{"compound": "La₄Al₃In", "space_group": "C2/m, No. 12", "method": "PET-OMAD-S (machine-learned potential)", "V/N [A^3/atom]": 26.1}
{"compound": "Pb₂CdSnTe₄", "space_group": "R3m, No. 160", "system": "at 1.5 GPa", "method": "PBEsol", "V/N [A^3/atom]": 30.2}
{"compound": "KGdSeS", "space_group": "P2/m", "method": "PBEsol", "V/N [A^3/atom]": 27.2}
{"compound": "HfSiO4", "space_group": "Cmmm", "method": "CHGNet 0.3.0 (machine-learned potential)", "V/N [A^3/atom]": 10.3, "lab value": "HfSiO4 (I41/amd): volume 10.73 Å³/atom (diffraction)"}
{"compound": "IrFe₅", "space_group": "C2/m, No. 12", "method": "PET-OMat-S (machine-learned potential)", "V/N [A^3/atom]": 11.7}
{"compound": "HfVMo₂N₄", "space_group": "P3m1, No. 156", "method": "PET-MAD-S 1.6 (machine-learned potential)", "V/N [A^3/atom]": 10.2}
{"compound": "AlCrRh₄Ga₂", "space_group": "P4/mmm, No. 123", "system": "at 9 GPa", "method": "r2SCAN", "V/N [A^3/atom]": 13.0}
{"compound": "YAu5Al2", "space_group": "I4/mmm", "method": "SG4", "V/N [A^3/atom]": 17.5}
{"compound": "CuOI", "space_group": "Pna2₁, No. 33", "method": "LDA", "V/N [A^3/atom]": 23.2}
{"compound": "NaSbS₂", "space_group": "C2/m, No. 12", "method": "r2SCAN", "V/N [A^3/atom]": 23.3, "lab value": "NaSbS2 (P-1): volume 23.95 Å³/atom (diffraction)"}
{"compound": "TiCrIrZn", "space_group": "F-43m", "method": "PET-OMat-S (machine-learned potential)", "V/N [A^3/atom]": 14.3}
{"compound": "TiVN₂", "space_group": "R3̄m, No. 166", "method": "optPBE-vdW", "V/N [A^3/atom]": 9.2}
{"compound": "IrRu", "space_group": "P3̄m1, No. 164", "method": "HSEsol", "V/N [A^3/atom]": 13.4}
{"compound": "LiS2", "space_group": "Pa-3", "method": "PET-MAD-S 1.6 (machine-learned potential)", "V/N [A^3/atom]": 18.7}
{"compound": "MoNi2Cu", "space_group": "P4/mmm", "method": "PET-OMat-S (machine-learned potential)", "V/N [A^3/atom]": 12.2}
{"compound": "La₂YMn₄Sn₄", "space_group": "Immm, No. 71", "system": "at 2 GPa", "method": "PBEsol", "remark": "not the ground state", "V/N [A^3/atom]": 21.5}
{"compound": "RuCoGe₂Si₂", "space_group": "R3̄m, No. 166", "method": "SevenNet-l3i5 (machine-learned potential)", "V/N [A^3/atom]": 14.8}
{"compound": "fluorite-type PtSn₂", "space_group": "Fm3̄m, No. 225", "system": "-0.75% biaxial strain in the (111) plane", "method": "MS1", "V/N [A^3/atom]": 22.1, "lab value": "unstrained PtSn2 (Fm-3m): volume 22.19 Å³/atom (diffraction)"}
{"compound": "orthorhombic CsPbBr₃", "method": "PET-OMat-S (machine-learned potential)", "V/N [A^3/atom]": 40.5, "lab value": "volume 39.83 Å³/atom (diffraction)"}
{"compound": "Rh₄AuPb₃", "space_group": "P4/mmm, No. 123", "method": "PBEsol", "V/N [A^3/atom]": 17.4}
{"compound": "anti-Ruddlesden–Popper Ca4As2O", "space_group": "I4/mmm", "system": "-1.5% biaxial strain in the (100) plane", "method": "HSE06", "V/N [A^3/atom]": 22.2}
{"compound": "Y₄PtAl₃", "space_group": "Pmm2, No. 25", "system": "-4.5% biaxial strain in the (010) plane", "method": "r2SCAN", "V/N [A^3/atom]": 22.9}
{"compound": "ZnHg3Te4", "space_group": "Amm2", "method": "vdW-DF", "V/N [A^3/atom]": 37.8}
{"compound": "Ga2Al3B3P8", "space_group": "P-6m2", "method": "r²SCAN+D3(BJ)", "V/N [A^3/atom]": 16.9}
{"compound": "Nb₂MoAs₆", "space_group": "C222, No. 21", "method": "PET-OMAD-S (machine-learned potential)", "remark": "doubtful: it relaxed to a cell whose proportions differ from the given one's by over 8%", "V/N [A^3/atom]": 16.3}
{"compound": "Pd₈Ge₂Bi", "space_group": "C2/m, No. 12", "method": "PBEsol", "V/N [A^3/atom]": 15.7}
{"compound": "Ti₃Co₁₃", "space_group": "P6̄m2, No. 187", "system": "at 8 GPa", "method": "MEAM (force field)", "V/N [A^3/atom]": 11.1}
{"compound": "Ta₂Co₂AlSb", "space_group": "I4̄2d, No. 122", "method": "SevenNet-0 (machine-learned potential)", "V/N [A^3/atom]": 16.8}
{"compound": "SrYAuS3", "space_group": "C2/m", "method": "r2SCAN", "V/N [A^3/atom]": 23.2}
{"compound": "Ge₂Bi₂Te₅", "space_group": "P1, No. 1", "system": "P1 order with 61% unlike pairs", "method": "HSE06", "V/N [A^3/atom]": 33.1}
{"compound": "ZnSnSb₂", "space_group": "I4̄2d, No. 122", "system": "+0.8% uniaxial strain along [110]", "method": "r2SCAN", "V/N [A^3/atom]": 31.7}
{"compound": "D022 VPt₃", "space_group": "I4/mmm, No. 139", "system": "-3% uniaxial strain along [001]", "method": "SevenNet-0 (machine-learned potential)", "V/N [A^3/atom]": 15.0, "lab value": "unstrained VPt3 (I4/mmm): volume 14.36 Å³/atom (diffraction)"}